Computed values

2H-silicon carbide | HSE06@PBE | calculated direct band gap: 5.059 eV [measured: SiC (cubic, F-43m): smallest direct gap 6.0 eV (300 K)]
Cs2Pb2F3Br3 [Pmm2] | HSE06@PBE | calculated direct band gap: 3.688 eV
zinc-blende gallium(III) nitride, +0.5% uniaxial strain along [111] | PBE0@PBE | calculated direct band gap: 3.618 eV [measured: unstrained GaN (cubic, F-43m): band gap 3.3 eV]
SnSi3O8 [P1], on the lattice of Si3GeO8 | PBE0@PBE | calculated direct band gap: 6.566 eV
Si2GeO6 [C222], -0.8% biaxial strain in the (001) plane | DFT-PBE | calculated direct band gap: 4.527 eV
HfPtS4 [P2/m], +2.4% biaxial strain in the (100) plane | PBE+D3(BJ) | calculated direct band gap: 0.914 eV
CdSnO2 [P2_1/m], at 12 GPa | PBE+D3(BJ) (remark: doubtful: the gap is so narrow that the bands may be crossed or inverted) | calculated direct band gap: 0.501 eV
SnSi2Ge3 [P3m1] | B3LYP | calculated direct band gap: 1.053 eV
Rb2AgInCl6 double perovskite, on the lattice of Cs2AgInCl6 | HSE06@PBE | calculated direct band gap: 2.261 eV
Y2SiWO8 [I-4], +1.5% uniaxial strain along [001], other dimensions held | DFT-PBE | calculated direct band gap: 2.944 eV
SnBrI, sheet | HSE06@PBE | calculated direct band gap: 3.328 eV
HZO [P-4m2], +2.4% biaxial strain in the (100) plane, other dimensions held | HSE06@PBE | calculated direct band gap: 6.266 eV
Cu2CdTiS4 [I-42m], -2.25% biaxial strain in the (110) plane | DFT-PBEsol | calculated direct band gap: 0.767 eV
SnSi4C5 [R3m], at 6 GPa | GFN1-xTB (tight binding) | calculated direct band gap: 2.711 eV
Pd3Nb2S8 [Pbam], on the lattice of Pd3Nb2Se8 | PBE0@PBE | calculated direct band gap: 2.536 eV
YLu2AlN4 [R3m], on the lattice of YSc2AlN4 | r2SCAN+SOC | calculated direct band gap: 1.117 eV
GeSi3 [P-4m2], +2.4% biaxial strain in the (100) plane | hybrid DFT (HSE06) | calculated direct band gap: 1.013 eV
platinum(IV) sulfide, sheet, on the lattice of PtSe2 | HSEsol | calculated direct band gap: 2.224 eV
RbMgF3 [Pm-3m], on the lattice of CsMgF3 | GW (G0W0 from PBE) | calculated direct band gap: 10.34 eV
In2SeS [R3m], at 6 GPa | MS2 | calculated direct band gap: 1.165 eV
anti-CdCl2-type cesium monoxide, +2.4% biaxial strain in the (0001) plane | HSE06@PBE | calculated direct band gap: 2.920 eV [measured: unstrained Cs2O (R-3m): smallest direct gap 2.2 eV (powder, 4.2 K, optical absorption)]
2H-copper indium oxide [P6_3/mmc], +3% uniaxial strain along [0001], other dimensions held | hybrid DFT (HSE06) | calculated direct band gap: 2.383 eV
alpha-quartz germanium oxide | GLLB-SC | calculated direct band gap: 6.317 eV [measured: band gap 6.6 eV (hexagonal, quartz type)]
hafnium titanate [I4_1md] | DFT (r2SCAN) | calculated direct band gap: 2.872 eV